Calculated properties

Ag3Cu2NaCl6 (C2, No. 5) by DFT (PBEsol) -> density 4.077 g/cm³, mean distance to the nearest neighbour 2.377 Å, lattice constant a 13.06 Å, lattice constant b 5.618 Å, lattice constant c 8.131 Å, β of the conventional cell 110.4 °
ZnTe (I4/m) by DFT (PBEsol) -> density 4.809 g/cm³, mean distance to the nearest neighbour 2.593 Å, lattice constant a 11.16 Å, lattice constant c 4.278 Å, mean distance from Te to its 4 nearest neighbours 2.646 Å; vs expt.: ZnTe (F-43m): density 5.636 g/cm³ (300 K)
NiSi2 (Fm-3m, No. 225), -1% biaxial strain parallel to (001) by r2SCAN meta-GGA -> density 4.922 g/cm³, mean distance to the nearest neighbour 2.326 Å, shortest distance from Ni to its first shell of neighbours 2.326 Å, longest distance from Ni to its first shell of neighbours 2.326 Å, strain normal to the (001) plane 1.357 %; vs expt.: unstrained NiSi2 (Fm-3m): density 4.83 g/cm³
CuSe2O5 (C2/c, No. 15) by r2SCAN+D3(BJ) (remark: not the ground state) -> density 4.575 g/cm³, mean distance to the nearest neighbour 1.726 Å, lattice constant a 12.31 Å, lattice constant b 4.908 Å, lattice constant c 7.823 Å, β of the conventional cell 112.1 °; vs expt.: a = 12.3 Å (monoclinic, single crystal, 6 K, single-crystal neutron diffraction, on the paper's own axes)
Ca2MgTeS2 (C2/c) by r2SCAN meta-GGA -> density 3.349 g/cm³, mean distance to the nearest neighbour 2.781 Å, lattice constant a 7.173 Å, lattice constant b 12.27 Å, lattice constant c 7.139 Å, β of the conventional cell 110.8 °
ZnCo2Nb (Fm-3m, No. 225) by r2SCAN meta-GGA -> density 8.999 g/cm³, mean distance to the nearest neighbour 2.548 Å, lattice constant a 5.885 Å, mean distance from the Nb site to its 8 nearest neighbours 2.548 Å
Mn4SSe3 (Cm) by r2SCAN meta-GGA (remark: not the ground state) -> density 4.049 g/cm³, mean distance to the nearest neighbour 2.503 Å, lattice constant a 13.73 Å, lattice constant b 4.137 Å, lattice constant c 7.168 Å, β of the conventional cell 100.1 °
SnYSb2 (P4/mmm, No. 123) by r2SCAN meta-GGA -> density 6.216 g/cm³, mean distance to the nearest neighbour 3.079 Å, mean distance from Sn to its 6 nearest neighbours 3.112 Å, mean distance from Y to its 6 nearest neighbours 3.112 Å
PbSnCd2Ge2P2As2 (P1, No. 1) by r2SCAN meta-GGA -> density 6.144 g/cm³, mean distance to the nearest neighbour 2.524 Å, lattice constant a 6.379 Å, lattice constant b 6.550 Å, lattice constant c 6.651 Å, mean distance from Sn to its 4 nearest neighbours 2.706 Å
Ti2Hf2N3 (I4/mmm, No. 139) by r2SCAN meta-GGA -> density 9.664 g/cm³, mean distance to the nearest neighbour 2.138 Å, lattice constant a 4.428 Å, lattice constant c 8.670 Å, mean distance from the Ti site to its 4 nearest neighbours 2.191 Å
FeCrB2 (Amm2, No. 38) by r2SCAN meta-GGA -> density 6.540 g/cm³, mean distance to the nearest neighbour 1.978 Å, lattice constant a 2.948 Å, lattice constant b 2.922 Å, lattice constant c 7.629 Å, mean distance from the Cr site to its 7 nearest neighbours 2.167 Å
L12 NbRu3 (Pm-3m), +1% uniaxial strain along [001] by r2SCAN meta-GGA -> density 11.30 g/cm³, mean distance to the nearest neighbour 2.728 Å, shortest distance from Ru to its first shell of neighbours 2.728 Å, longest distance from Ru to its first shell of neighbours 2.746 Å, mean transverse strain -0.358 %
Mg2PdAg (P4/mmm) by DFT (PBEsol) -> density 6.567 g/cm³, mean distance to the nearest neighbour 2.755 Å, lattice constant a 3.187 Å, lattice constant c 6.545 Å, mean distance from the Mg site to its 14 nearest neighbours 2.970 Å
Ca2ZnO2Br2 (C2/m) by r2SCAN meta-GGA -> density 4.103 g/cm³, mean distance to the nearest neighbour 2.284 Å, lattice constant a 11.24 Å, lattice constant b 3.815 Å, lattice constant c 7.565 Å, β of the conventional cell 122.7 °
Rh5CuAl4 (P4/mmm) by r2SCAN meta-GGA -> density 8.698 g/cm³, mean distance to the nearest neighbour 2.542 Å, lattice constant a 2.971 Å, lattice constant c 14.84 Å, mean distance from the Rh site to its first shell of neighbours 2.722 Å
LiNaSO4 (I-4, No. 82) by HSE06 hybrid DFT -> density 2.188 g/cm³, mean distance to the nearest neighbour 1.669 Å, lattice constant a 5.078 Å, lattice constant c 7.415 Å, mean distance from the S site to its 4 nearest neighbours 1.475 Å; vs expt.: LiNaSO4 (hexagonal, P31c): density 2.54 g/cm³
BaCa8As2P4 (P1) by DFT (PBEsol) -> density 2.920 g/cm³, mean distance to the nearest neighbour 2.867 Å, lattice constant a 8.147 Å, lattice constant b 8.156 Å, lattice constant c 8.617 Å, mean distance from As to its 7 nearest neighbours 3.046 Å
Ti2B (R3m, No. 160) by r2SCAN meta-GGA -> density 4.448 g/cm³, mean distance to the nearest neighbour 2.302 Å, lattice constant a 2.988 Å, lattice constant c 30.87 Å, mean distance from the Ti site to its first shell of neighbours 2.747 Å
Mg2SiS4 (I-42m) by r2SCAN meta-GGA -> density 2.076 g/cm³, mean distance to the nearest neighbour 2.222 Å, lattice constant a 5.916 Å, lattice constant c 9.369 Å, mean distance from the Mg site to its 4 nearest neighbours 2.458 Å
Al3Fe2 (P-3m1, No. 164) by r2SCAN meta-GGA (remark: not the ground state) -> density 4.363 g/cm³, mean distance to the nearest neighbour 2.404 Å, lattice constant a 4.139 Å, lattice constant c 4.941 Å, mean distance from the Al site to its first shell of neighbours 2.685 Å
Cu2PdY (Fm-3m, No. 225) by r2SCAN meta-GGA -> density 8.142 g/cm³, mean distance to the nearest neighbour 2.774 Å, lattice constant a 6.407 Å, mean distance from Pd to its 8 nearest neighbours 2.774 Å, mean distance from Y to its 8 nearest neighbours 2.774 Å
Cs2PtF6 (Fm-3m) by HSE06 hybrid DFT -> density 4.950 g/cm³, mean distance to the nearest neighbour 2.236 Å, lattice constant a 9.171 Å, mean distance from the F site to its first shell of neighbours 1.943 Å; vs expt.: a = 9.055 Å (X-ray powder diffraction)
Ti2RuPtGa2 (P-6m2) by r2SCAN meta-GGA -> density 9.909 g/cm³, mean distance to the nearest neighbour 2.538 Å, lattice constant a 4.377 Å, lattice constant c 5.368 Å, mean distance from the Ru site to its 11 nearest neighbours 2.722 Å
IrB4 (R-3m) by r2SCAN meta-GGA -> density 9.321 g/cm³, mean distance to the nearest neighbour 1.784 Å, lattice constant a 3.047 Å, lattice constant c 15.65 Å, mean distance from the Ir site to its 8 nearest neighbours 2.208 Å